Computed values

As measured, Si0.5Ge0.5 (diamond-type random alloy, Fd-3m) has a highest zone-centre phonon of 490 cm⁻¹ (film, 300 K, Raman scattering).
Task: estimate the PET-MAD-S 1.6 (machine-learned potential) result for 2H-Si0.5Ge0.5 (remark: without LO-TO splitting).
Answer: top zone-centre optical mode 414 cm-1